Computed values

PBE0@PBE gives wurtzite ZnS(10-10) surface (6.6 Å thick) a calculated minimum vertical band gap of 4.335 eV. Measurements on bulk ZnS (2H, P63mc) find a band gap of 3.91 eV (2 K, gap at Gamma).

PET-MAD-S 1.6+D3(BJ) (machine-learned potential) predicts that a two-dimensional structure of rhombohedral BiSbSeTe2 (space group R3m) (1L nanosheet) has a formation energy per atom of -0.22 eV per atom.

PET-OMat-S+D3(BJ) (machine-learned potential) predicts that a two-dimensional structure of Al3GaTe4 has a formation energy per atom of -0.17 eV per atom.

DFT-PBE predicts that Ge-site Bi in rhombohedral Mg2SnGeO6 (space group R3) (on 1 of 4 sublattice sites) (remark: doubtful: it includes the strain energy of another functional's geometry) has a substitution energy of 3.15 eV.

DFT (LDA) gives tetragonal Ga4Al4P3N5 (space group I-42m) a calculated density of 4.210 g/cm3, an average nearest-neighbor distance of 2.016 angstrom, an a-axis length of 4.812 angstrom, a unit-cell parameter c of 18.73 angstrom, an average nearest-neighbor distance around P (CN = 4) of 2.251 angstrom and an average nearest-neighbor distance around N (CN = 4) of 1.970 angstrom.

DFT-PBE predicts that a (001)-oriented surface of galena (PbS) (6.0 Å thick) has an ionization potential (IP) of 4.49 eV. In the lab, PbS (Fm-3m) shows an ionisation energy of 5 eV (photoemission threshold).

PBE+D3(BJ) gives a two-dimensional structure of 1T-HfS2 (3-layer-thick film) an average nearest-neighbor distance of 2.544 angstrom, a separation of the outermost nuclei along the surface normal of 14.47 angstrom and a mean layer spacing of 5.776 angstrom.

DFT-PBEsol gives the (0001) surface of hcp Ag (space group P63/mmc) (18.8 Å film) an E_surf of 1.01 J m-2. Experiment gives Ag (phase not stated) a mean surface energy of 1.12 J/m² (at melting point).

PBE0@PBE predicts that a two-dimensional structure of monoclinic In3AlGa2S3Se3 (space group Cm) (3-layer-thick film) (remark: doubtful: differences from other cells or methods may come from unequal k-meshes, smearings or other settings) has a calculated energy band gap of 2.23 eV.

PBE+D3(BJ) gives orthorhombic Ga2AlN3(010) surface (space group Imm2) (9.5 Å thick) a calculated minimum vertical band gap of 2.288 eV. Experiment gives Ga2AlN3 (alloy, P63mc) a band gap of 4.09 eV (film, photoluminescence peak).

PET-OMat-S (machine-learned potential) predicts that orthorhombic Cu2InAl3 (space group Fmm2) has a frequency of the lowest Γ-point optical mode (negative values denote imaginary frequencies) of 94.91 1/cm.

DFT-PBE predicts that CeSnO4 (space group I41/amd) (remark: doubtful) has a directionally averaged hole effective mass (harmonic mean) of 0.946 m₀.

PET-OMat-S (machine-learned potential) predicts that orthorhombic TaNb2CN2(001) surface (space group Immm) (18.7 Å thick) has an E_surf of 1.42 J m-2.

DFT (LDA) gives a neutral Zn-on-Te antisite in Zn2SeTe (space group P3m1) (36-atom cell, from the pure elements) (remark: doubtful: it includes the strain energy of another functional's geometry) a defect formation enthalpy ΔH_f of 3.40 eV.

DFT-PBEsol gives tetragonal AgO (space group P42/mmc) (remark: doubtful) a formation energy per atom of -0.16 eV per atom. In the lab, AgO (P21/c) shows a formation enthalpy of -3 kcal/mol (298 K).

MACE-MPA-0 (machine-learned potential) gives Zr4PtZn (space group C2/m) (remark: without LO-TO splitting) a highest Γ-point phonon frequency of 209 1/cm.

DFT-PBEsol gives tetragonal Pt4SiGe (space group I41/amd) a formation energy per atom of -0.57 eV per atom.

RPBE predicts that orthorhombic Zn3Sn (space group Pmmn) has an electronic DOS in a window of about ±0.4 eV centered on the Fermi energy of 0.358 states/eV per atom.

DFT-PBE predicts that tetragonal Co2HfSi2(100) surface (space group I4/mmm) (3.7 Å thick) has an average nearest-neighbor distance of 2.326 angstrom, a z_max − z_min of the slab's atomic positions of 2.520 angstrom and a smallest interatomic separation of 2.229 angstrom.

DFT-PBE predicts that orthorhombic LiSi2N3(110) surface (space group Cmc21) (9.2 Å thick) has an average nearest-neighbor distance of 1.748 angstrom, a z_max − z_min of the slab's atomic positions of 7.844 angstrom and a smallest interatomic separation of 1.647 angstrom.

SevenNet-0 (machine-learned potential) predicts that trigonal In2GaAl3P6 (space group P31m) has a formation energy per atom of -0.46 eV per atom.

DFT-PBE gives Mg substituting for Na in NaH (space group Fm-3m) (1 in 16) a calculated max. energy gap near E_F of 3.101 eV and a calculated energy gap between occupied and unoccupied states of 0.000 eV.

DFT-PBEsol predicts that Cu2AlInW4O16 (space group C2) has an atomic volume of 11.0 A^3/atom.

DFT-PBEsol gives the (110) surface of MnCoAl2 (space group P4/mmm) (4.0 Å film) an average nearest-neighbor distance of 2.451 angstrom, a z_max − z_min of the slab's atomic positions of 2.181 angstrom and a smallest interatomic separation of 2.409 angstrom.